Simulation summary

- HfFeIrIn (space group F$\bar{4}$3m, No. 216), +2.4% biaxial strain in the (110) plane: DFT-PBEsol lowest optical phonon at the zone centre (negative if imaginary) 145.6 cm⁻¹
- fluorite-type cobalt disilicide (space group Fm$\bar{3}$m, No. 225), -1% biaxial strain in the (111) plane: GFN1-xTB (tight binding) volume 13.6 Å³ per atom [observed: unstrained CoSi2 (Fm-3m): volume = 12.87 Å³/atom (diffraction)]
- Ga3BNSb3 (space group Amm2): DFT-r2SCAN density of states within about 0.2 eV of the Fermi level 0.159 states/eV per atom, shear modulus (Hill average) 43.43 GPa, Young's modulus (Hill average) 109.1 GPa, Poisson's ratio (Hill average) 0.256, longitudinal speed of sound in a polycrystal 4.746 km/s, transverse speed of sound in a polycrystal 2.719 km/s
- Nb$_6$Mn$_4$CoPd (space group I4/mmm, No. 139): DFT-PBEsol (remark: without LO-TO splitting) top optical phonon 287 cm⁻¹
- ZrPt$_2$ (space group Immm, No. 71), on the lattice of NbPt2: DFT-HSE06 density of states within about 0.2 eV of the Fermi level 0.394 states/eV per atom, mean Fermi velocity 7.294 10⁵ m/s
- In$_2$AlAsSb$_2$ (space group P3m1, No. 156), +2% biaxial strain in the (0001) plane: r2SCAN+SOC energy relative to the unstrained cell 7.830 meV/atom, mean in-plane stress, positive in tension 1.970 GPa
- GeBi$_4$Te$_7$ (space group P$\bar{3}$m1, No. 164), -2.4% uniaxial strain along [11-20], other dimensions held: r2SCAN+rVV10 theoretical smallest direct gap 0.663 eV [observed: unstrained GeBi4Te7 (P-3m1): band gap = 0.21 eV (powder, temperature dependence of resistivity in the intrinsic region)]
- Sc$_4$Zn$_3$CuSn$_4$ (space group Imm2, No. 44): PET-OMAD-S (machine-learned potential) lowest optical phonon at the zone centre (negative if imaginary) -78.02 cm⁻¹